{"formula": "SnSSe", "sg": "P2_1/m", "case": "Al atom occupying a Sn lattice site (AlSn), doped with 12.5% aluminum", "xc": "DFT-LDA", "calculated maximum bandgap in the neighbourhood of the Fermi energy [eV]": 0.555, "calculated electronic gap between occupied and empty levels [eV]": 0.000, "observed": "SnSSe (alloy, P-3m1): band gap = 1.59 eV (nanostructure, diffuse reflectance)"}
{"formula": "ordered InSb0.25As0.75", "sg": "Cm", "xc": "optB88-vdW", "formation energy [eV per atom]": -0.2}
{"formula": "ordered Sn0.25Si0.25Ge0.5 (010)", "sg": "Fmm2", "case": "14.8 Å slab, dangling bonds saturated with H", "xc": "DFT (PBEsol)", "slab thickness between the outermost non-H nuclei [Å]": 13.45, "d_min (non-H atoms only) [Å]": 2.414}
{"formula": "Pt2Si", "sg": "I4/mmm", "case": "(100) surface, 4.0 Å film", "xc": "DFT (PBE)", "average nearest-neighbor distance [Å]": 2.432, "film thickness t from the outermost nuclear positions [Å]": 1.983, "shortest interatomic contact [Å]": 2.432}
{"formula": "karrooite (magnesium dititanate)", "sg": "Cmcm", "case": "(010)-oriented surface, film 9.8 angstroms in thickness", "xc": "DFT (PBE)", "calculated minimum direct band gap [eV]": 2.689, "observed": "bulk MgTi2O5 (pseudobrookite, Cmcm): band gap = 3.4 eV"}
{"formula": "ordered Sc0.5In0.5N", "sg": "P2/m", "xc": "DFT (r2SCAN)", "lattice parameter along the a axis [Å]": 5.588, "length of lattice vector b [Å]": 3.257, "c lattice constant [Å]": 7.971}
{"formula": "BiSbSeTe2", "sg": "P2/m", "xc": "r²SCAN+D3(BJ)", "harmonic mean of the directional hole effective masses [m0]": 0.131}
{"formula": "rock-salt MgS", "sg": "Fm-3m", "case": "(110) surface, 11.0 Å film", "xc": "HSE06@PBE", "electron affinity χ [eV]": 3.0}
{"formula": "sodium barium phosphide (NaBaP)", "sg": "P-62m", "xc": "DFT-LDA", "formation energy [eV per atom]": -0.9}
{"formula": "MgZnGeSiO6", "sg": "R3", "xc": "rigid-ion Morse (force field)", "volume [Å³/atom]": 9}
{"formula": "Ba2ZnO3", "sg": "C2/c", "xc": "revTPSS", "calculated band gap [eV]": 3.0}
{"formula": "ordered Sn0.2Ge0.2Si0.6", "sg": "R3m", "case": "neutral Si monovacancy (VSi) (site 1 of 6), 30-atom supercell", "xc": "DFT (PBEsol)", "density of states N(E) averaged over approximately E_F ± 0.4 eV [states/eV per atom]": 0.192}